{"compound": "Ge3SiSn4", "space_group": "#25", "method": "HSEsol", "cell volume per atom [Å³/atom]": 27.5}
{"compound": "Zn2BiSbO6", "space_group": "R-3", "method": "hybrid DFT (HSE06)", "computed smallest valence-to-conduction band gap at the same k-point [eV]": 3.700}
{"compound": "Nb3S5Se3Ti", "space_group": "#156", "method": "optB86b-vdW", "density of states within about 0.4 eV of the Fermi energy [states/eV per atom]": 0.520}
{"compound": "Se4Te2Zr3", "space_group": "#164", "method": "rVV10", "density of states within about 0.2 eV of the Fermi energy [states/eV per atom]": 0.232, "Hill-averaged shear modulus GH [GPa]": 19.64, "VRH Young's modulus [GPa]": 48.95, "c11 [GPa]": 86.23, "c12 [GPa]": 20.11, "c13 [GPa]": 13.25}
{"compound": "Ni4RhTa", "space_group": "#216", "system": "+1.5% biaxial strain in the (001) plane", "method": "hybrid DFT (HSE06)", "cell volume per atom [Å³/atom]": 12.0}
{"compound": "S3TeVZr", "space_group": "#156", "method": "BLYP+SOC", "density of states within about 0.2 eV of the Fermi energy [states/eV per atom]": 0.495, "highest spin moment of any atom [μ_B]": 1.246, "largest absolute orbital contribution to an atom's magnetic moment [μ_B]": 0.016}
{"compound": "CdSSnTe", "space_group": "#8", "method": "hybrid DFT (HSE06)", "remark": "doubtful", "electron effective mass [m₀]": 0.48}
{"compound": "LaZrPO6", "space_group": "P312", "method": "HLE17", "remark": "doubtful", "electron effective mass [m₀]": 9.24}
{"compound": "SrSnSSe", "space_group": "Pmm2", "method": "DFT (r2SCAN)", "cell volume per atom [Å³/atom]": 28.5}
{"compound": "GaInPSb", "space_group": "#25", "method": "N12", "remark": "without LO-TO splitting", "top zone-centre optical mode [cm-1]": 316}
{"compound": "LuNbO4", "space_group": "F-43m", "method": "DFT (r2SCAN)", "remark": "doubtful", "direction-averaged hole mass mh (harmonic mean) [m₀]": 2.016}
{"compound": "Y2O3", "space_group": "Pbcn", "method": "DFT (PBEsol)", "static dielectric constant ε0": 19.3, "measured": "Y2O3 (cubic, Ia-3): static permittivity 15"}
{"compound": "AgCu5", "space_group": "P-62m", "method": "r²SCAN+SOC", "density of states within about 0.2 eV of the Fermi energy [states/eV per atom]": 0.303}
{"compound": "Al3GaN4", "space_group": "#215", "method": "PET-OMAD-S+D3(BJ) (machine-learned potential)", "cell volume per atom [Å³/atom]": 10.5}
{"compound": "AgErTe2", "space_group": "#166", "method": "DFT (r2SCAN)", "remark": "doubtful: the cell isn't fully relaxed", "ΔHf [eV atom⁻¹]": -1.15}
{"compound": "Al7N2P5", "space_group": "#160", "method": "OFR2", "remark": "doubtful: it includes the strain energy of another functional's geometry", "ΔHf [eV atom⁻¹]": -0.66}
{"compound": "fluorite CeO2", "system": "-1.6% biaxial strain in the (001) plane", "method": "HSEsol", "computed E_gap [eV]": 3.64, "measured": "unstrained CeO2 (Fm-3m): band gap 3.2 eV (approximate value)"}
{"compound": "O3PbSn", "space_group": "#146", "method": "hybrid DFT (HSE06)", "computed E_gap [eV]": 2.82, "measured": "O3PbSn (Fd-3m): band gap 2.8 eV (powder, UV-vis diffuse reflectance)"}
{"compound": "AlB2N3", "space_group": "#8", "method": "vdW-DF-cx", "cell volume per atom [Å³/atom]": 8.7}
{"compound": "Rb2Li2Cd2SeS3", "space_group": "C2", "method": "DFT (r2SCAN)", "one-third of the trace of the high-frequency dielectric tensor": 4.214, "polarization-averaged long-wavelength refractive index": 2.053}
{"compound": "AlMgZn", "space_group": "#216", "method": "DFT (PBEsol)", "density of states within about 0.2 eV of the Fermi energy [states/eV per atom]": 0.343, "avg. Fermi velocity vF [10⁵ m/s]": 10.05, "Hill-averaged shear modulus GH [GPa]": 33.97, "VRH Young's modulus [GPa]": 85.63, "c11 [GPa]": 100.3, "c12 [GPa]": 39.17}
{"compound": "O2PbSr", "space_group": "#26", "method": "DFT (r2SCAN)", "remark": "doubtful: it includes the strain energy of another functional's geometry", "ΔHf [eV atom⁻¹]": -2.14}
{"compound": "LiBaAlBi2", "space_group": "I-4m2", "method": "DFT (PBEsol)", "cell volume per atom [Å³/atom]": 28.9}
{"compound": "SbScY", "space_group": "#129", "method": "HSEsol", "density of states within about 0.2 eV of the Fermi energy [states/eV per atom]": 0.608, "Hill-averaged shear modulus GH [GPa]": 50.80, "VRH Young's modulus [GPa]": 125.7, "c11 [GPa]": 126.8, "c12 [GPa]": 64.12, "c13 [GPa]": 41.11}